First-principles data

ordered Zn0.25Cd0.75S0.75Se0.25 [P1] (ordered P1 structure with 42% unlike-atom pairs) was studied in SevenNet-0+D3(BJ) (machine-learned potential), where its volume per atom equals 24.5 Å³ per atom.
Within DFT (PBE), ClNTi2 [P-6m2] is found to have a volume per atom of 12.5 Å³ per atom.
Experimentally, InO4V (Cmcm) at ambient pressure has a volume of 13.53 Å³/atom (diffraction). Within DFT (PBEsol), InO4V [Cmmm] (at p = 15 GPa) is found to have a volume per atom of 10.5 Å³ per atom.
In the lab, Al2Cu (I4/mcm) shows a volume of 14.96 Å³/atom (diffraction). Within DFT-LDA, theta-Al2Cu [I4/mcm] is found to have a volume per atom of 14.1 Å³ per atom.
Experimentally, AlNi (Pm-3m) has a volume of 11.96 Å³/atom (diffraction). Within PET-OMAD-S (machine-learned potential), AlNi [R-3m] (starting prototype: CuPt) is found to have a volume per atom of 12.2 Å³ per atom.
Within LAK, ordered GaP0.5Sb0.5 [P-4m2] (+1.5% equibiaxial strain in (001)) (remark: doubtful: the cell may not be fully relaxed) is found to have a volume per atom of 26.0 Å³ per atom.
HfO8SiZr2 [P-4m2] was studied in DFT (PBE), where its volume per atom equals 11.0 Å³ per atom.
Measurements on unstrained TiSi2 (Fddd) find a volume of 14.14 Å³/atom (diffraction). Within PET-MAD-S 1.6 (machine-learned potential), C49 TiSi2 [Cmcm] (+0.5% biaxial strain in the (010) plane) is found to have a volume per atom of 14.2 Å³ per atom.
Experiment gives GeHfO4 (I41/a) a volume of 10.34 Å³/atom (diffraction). Within DFT (r2SCAN), GeHfO4 [P4/mmm] is found to have a volume per atom of 9.9 Å³ per atom.
When unstrained Hg2Se4Sn (I-4) is measured, the volume is 27.55 Å³/atom (diffraction). Hg2Se4Sn [I-4] (-2% equibiaxial strain in (001)) was studied in MACE-MPA-0+D3(BJ) (machine-learned potential), where its volume per atom equals 27.8 Å³ per atom.
CoNi2PtSi4 [Pm] was studied in DFT (PBEsol), where its volume per atom equals 12.5 Å³ per atom.
Within DFT (PBEsol), PdCuAuGe [F-43m] (at 5 GPa) is found to have a volume per atom of 14.6 Å³ per atom.
ordered Cs0.75Li0.25Ge [Pnma] was studied in PBE+D3(BJ), where its volume per atom equals 34.9 Å³ per atom.
Within DFT (PBEsol), Cu2FeSiTe4 [Fmm2] (+1.6% equibiaxial strain in (001)) is found to have a volume per atom of 25.7 Å³ per atom.
Within PET-OMat-S (machine-learned potential), AuCu5Sn6 [C2/m] (-1.5% equibiaxial strain in (010)) is found to have a volume per atom of 20.0 Å³ per atom.
Hf3Mo2WC3N3 [P31m] was studied in MACE-MPA-0 (machine-learned potential), where its volume per atom equals 11.3 Å³ per atom.
C4Ta3Zr3 [P3m1] was studied in PET-OMat-S (machine-learned potential), where its volume per atom equals 14.6 Å³ per atom.
BaO3P [P21/c] (under uniaxial strain of -1.5% in the [100] direction) was studied in PET-OMAD-S (machine-learned potential), where its volume per atom equals 17.5 Å³ per atom.
Experiment gives BN (P63/mmc) a volume of 9.04 Å³/atom (diffraction). h-BN [P63/mmc] (started as P63/mmc) was studied in DFT-LDA, where its volume per atom equals 8.8 Å³ per atom.
AuCuGe2Zn2 [R3m] was studied in DFT (PBEsol), where its volume per atom equals 17.0 Å³ per atom.
Within EAM (force field), AlMoTiW [F-43m] is found to have a volume per atom of 17.0 Å³ per atom.
Within DFT (PBE), C3NTa2W2 [Fmm2] is found to have a volume per atom of 10.9 Å³ per atom.
CO4Pb [P4/nbm] was studied in DFT (PBE), where its volume per atom equals 11.6 Å³ per atom.
Within CHGNet 0.3.0 (machine-learned potential), In2AlAs2Sb [Imm2] (+2% uniaxial strain along [001]) is found to have a volume per atom of 29.5 Å³ per atom.
ordered BaZr0.5Ti0.5O3 [Pmm2] (input geometry: Pmm2, No. 25) was studied in DFT (PBEsol), where its volume per atom equals 13.8 Å³ per atom.
Within PBE+D3(BJ), S5SeSn2Ti [P3m1] (under uniaxial strain of +1.5% in the [0001] direction) is found to have a volume per atom of 21.8 Å³ per atom.
As measured, CaSnO3 (R-3) has a volume of 13.29 Å³/atom (diffraction). Within DFT (PBE), CaSnO3 [R-3] is found to have a volume per atom of 13.8 Å³ per atom.
ordered NiSi0.25Ge0.75 [R3] was studied in DFT (PBE), where its volume per atom equals 12.8 Å³ per atom.
CdZn6Se3Te4 [R3m] was studied in Stillinger-Weber (force field), where its volume per atom equals 26.5 Å³ per atom.
FeB-type SiTi was studied in DFT (PBE), where its volume per atom equals 15.0 Å³ per atom.
Within PET-OMat-S (machine-learned potential), CHf7N6 [R-3m] is found to have a volume per atom of 11.8 Å³ per atom.
As measured, InAs (F-43m) has a volume of 27.79 Å³/atom (diffraction). Within DFT (PBE), wurtzite InAs [P63mc] is found to have a volume per atom of 29.4 Å³ per atom.